Calculated properties

Sr$_2$CoMnO$_5$ in Cm / DFT-r2SCAN / maximum on-site magnetic moment: 2.39 μ_B / saturation magnetic polarisation J$_s$: 0.00 T / E(lowest non-FM order) − E(FM): -5 meV per magnetic atom
Co$_2$CrS$_6$ in Pnnm / DFT-PBE / maximum on-site magnetic moment: 1.12 μ_B / saturation magnetic polarisation J$_s$: 0.00 T / modulus of the electron spin polarization P(E$_F$): 79 %
BeNi2F9 in P1 / r2SCAN+U (remark: the magnetic order is undecided) / maximum on-site magnetic moment: 2.22 μ_B / saturation magnetic polarisation J$_s$: 0.27 T / E(lowest non-FM order) − E(FM): 0.0 meV per magnetic atom
VRh$_3$Ga$_2$ in P$\bar{3}$m1 / DFT-PBE / maximum on-site magnetic moment: 1.17 μ_B / saturation magnetic polarisation J$_s$: 0.23 T / modulus of the electron spin polarization P(E$_F$): 68 % / E(lowest non-FM order) − E(FM): 15.1 meV per magnetic atom
Na$_2$MoTcO$_6$ in P2$_1$/c / r2SCAN+rVV10 / maximum on-site magnetic moment: 1.22 μ_B / saturation magnetic polarisation J$_s$: 0.00 T / modulus of the electron spin polarization P(E$_F$): 0.0 % / E(lowest non-FM order) − E(FM): -193 meV per magnetic atom
Mg$_2$Mn$_2$NiAs$_3$ in P6$_3$/mmc / DFT-r2SCAN / maximum on-site magnetic moment: 3.89 μ_B / saturation magnetic polarisation J$_s$: 0.00 T / modulus of the electron spin polarization P(E$_F$): 0.0 % / E(lowest non-FM order) − E(FM): -304 meV per magnetic atom
GdPtSn in F$\bar{4}$3m / DFT-r2SCAN / maximum on-site magnetic moment: 7.14 μ_B / saturation magnetic polarisation J$_s$: 1.22 T / modulus of the electron spin polarization P(E$_F$): 63 % / E(lowest non-FM order) − E(FM): 24 meV per magnetic atom
KO$_2$ in C2/c / DFT-r2SCAN (remark: the magnetic order is undecided) / maximum on-site magnetic moment: 0.32 μ_B / saturation magnetic polarisation J$_s$: 0.00 T / E(lowest non-FM order) − E(FM): 0.0 meV per magnetic atom
LaCu2O4 in I41/a / DFT-PBE / maximum on-site magnetic moment: 0.37 μ_B / saturation magnetic polarisation J$_s$: 0.00 T / modulus of the electron spin polarization P(E$_F$): 0.0 % / E(lowest non-FM order) − E(FM): -1 meV per magnetic atom
Mn2RuSi in F-43m / DFT-r2SCAN / maximum on-site magnetic moment: 3.38 μ_B / saturation magnetic polarisation J$_s$: 0.00 T / modulus of the electron spin polarization P(E$_F$): 0.0 % / E(lowest non-FM order) − E(FM): -168 meV per magnetic atom
Ra$_2$TiTcO$_6$ in Amm2 / r2SCAN+rVV10 / maximum on-site magnetic moment: 1.52 μ_B / saturation magnetic polarisation J$_s$: 0.00 T / E(lowest non-FM order) − E(FM): -364 meV per magnetic atom
Sm$_4$Fe$_3$GeO$_{12}$ in P1 / DFT-HSE06 (remark: 4f moments left out) / maximum on-site magnetic moment: 3.91 μ_B / saturation magnetic polarisation J$_s$: 0.00 T / E(lowest non-FM order) − E(FM): -104 meV per magnetic atom
FeO$_3$ in Pm$\bar{3}$m / r2SCAN+U / maximum on-site magnetic moment: 2.90 μ_B / saturation magnetic polarisation J$_s$: 1.26 T / modulus of the electron spin polarization P(E$_F$): 77 % / E(lowest non-FM order) − E(FM): 225 meV per magnetic atom
YbMnGe in Pnma / DFT-r2SCAN / maximum on-site magnetic moment: 3.89 μ_B / saturation magnetic polarisation J$_s$: 0.00 T / modulus of the electron spin polarization P(E$_F$): 0.0 % / E(lowest non-FM order) − E(FM): -172 meV per magnetic atom
YbP$_2$O$_4$Cl in Pmmm / DFT-r2SCAN (remark: the magnetic order is undecided) / maximum on-site magnetic moment: 0.79 μ_B / saturation magnetic polarisation J$_s$: 0.06 T / modulus of the electron spin polarization P(E$_F$): 75 % / E(lowest non-FM order) − E(FM): 0.0 meV per magnetic atom
CsCaCo$_2$O$_6$ in Fm$\bar{3}$m / DFT-r2SCAN / maximum on-site magnetic moment: 2.24 μ_B / saturation magnetic polarisation J$_s$: 0.72 T / modulus of the electron spin polarization P(E$_F$): 56 % / E(lowest non-FM order) − E(FM): 21 meV per magnetic atom
Pa$_3$UN$_6$ in P3m1 / DFT-PBE / maximum on-site magnetic moment: 1.37 μ_B / saturation magnetic polarisation J$_s$: 0.22 T / modulus of the electron spin polarization P(E$_F$): 61 % / E(lowest non-FM order) − E(FM): 1 meV per magnetic atom
BaMn$_2$N$_2$ in P$\bar{3}$m1 / DFT-r2SCAN / maximum on-site magnetic moment: 3.36 μ_B / saturation magnetic polarisation J$_s$: 0.00 T / modulus of the electron spin polarization P(E$_F$): 0.0 %
Mn$_2$Co$_2$RhSb in P$\bar{3}$m1 / DFT-r2SCAN / maximum on-site magnetic moment: 3.62 μ_B / saturation magnetic polarisation J$_s$: 1.43 T / modulus of the electron spin polarization P(E$_F$): 100 % / E(lowest non-FM order) − E(FM): 113 meV per magnetic atom
Na$_3$Cr$_2$Ti$_3$O$_{10}$ in P2/m / r2SCAN+U / maximum on-site magnetic moment: 2.76 μ_B / saturation magnetic polarisation J$_s$: 0.00 T / E(lowest non-FM order) − E(FM): -112 meV per magnetic atom
V2Rh6B in Fm-3m / DFT-r2SCAN / maximum on-site magnetic moment: 1.47 μ_B / saturation magnetic polarisation J$_s$: 0.00 T / modulus of the electron spin polarization P(E$_F$): 0.0 % / E(lowest non-FM order) − E(FM): -6 meV per magnetic atom
ZrFe$_2$Ge$_2$ in I4/mmm / DFT-r2SCAN (remark: the magnetic order is undecided) / maximum on-site magnetic moment: 2.73 μ_B / saturation magnetic polarisation J$_s$: 0.00 T / modulus of the electron spin polarization P(E$_F$): 0.0 % / E(lowest non-FM order) − E(FM): -3.7 meV per magnetic atom
β-Fe2O(PO4) in I41/amd / DFT-r2SCAN / maximum on-site magnetic moment: 3.72 μ_B / saturation magnetic polarisation J$_s$: 0.00 T / modulus of the electron spin polarization P(E$_F$): 0.0 % / E(lowest non-FM order) − E(FM): -84 meV per magnetic atom [lab value: Fe2O(PO4) (Pnma): ordered moment 4.22 μB (for Fe, the larger of two iron sites, at 12.1 K)]
Ni$_3$TeO$_6$ in R3 / r2SCAN+U / maximum on-site magnetic moment: 1.70 μ_B / saturation magnetic polarisation J$_s$: 0.00 T / E(lowest non-FM order) − E(FM): -10.6 meV per magnetic atom [lab value: ordered moment 1.93 μB (for Ni, 1.5 K, neutron powder diffraction)]
CsSrCrF5 in I4/mmm / r2SCAN+U+rVV10 / maximum on-site magnetic moment: 2.81 μ_B / saturation magnetic polarisation J$_s$: 0.00 T / E(lowest non-FM order) − E(FM): -100 meV per magnetic atom
VO in Pmmn / r2SCAN+rVV10 / maximum on-site magnetic moment: 2.03 μ_B / saturation magnetic polarisation J$_s$: 0.00 T / E(lowest non-FM order) − E(FM): -476.6 meV per magnetic atom
zinc blende CoSe / r2SCAN+rVV10 / maximum on-site magnetic moment: 2.21 μ_B / saturation magnetic polarisation J$_s$: 0.00 T / E(lowest non-FM order) − E(FM): -204.5 meV per magnetic atom
KCeGa$_8$ in P4/mmm / DFT-r2SCAN / maximum on-site magnetic moment: 1.05 μ_B / saturation magnetic polarisation J$_s$: 0.06 T / modulus of the electron spin polarization P(E$_F$): 1 % / E(lowest non-FM order) − E(FM): 72 meV per magnetic atom
NiPdF4 in I41md / r2SCAN+U / maximum on-site magnetic moment: 1.74 μ_B / saturation magnetic polarisation J$_s$: 0.00 T / E(lowest non-FM order) − E(FM): -48 meV per magnetic atom
Mg2ScRuO6 in P1, #1 / DFT-r2SCAN / maximum on-site magnetic moment: 1.58 μ_B / E(lowest non-FM order) − E(FM): -17 meV per magnetic atom
triclinic CeP$_5$O$_{14}$ / DFT-r2SCAN (remark: the magnetic order is undecided) / maximum on-site magnetic moment: 0.95 μ_B / saturation magnetic polarisation J$_s$: 0.04 T / E(lowest non-FM order) − E(FM): -4 meV per magnetic atom
MnFe$_2$B in Pnma / DFT-r2SCAN / maximum on-site magnetic moment: 3.05 μ_B / saturation magnetic polarisation J$_s$: 2.20 T / modulus of the electron spin polarization P(E$_F$): 27 % / E(lowest non-FM order) − E(FM): 125 meV per magnetic atom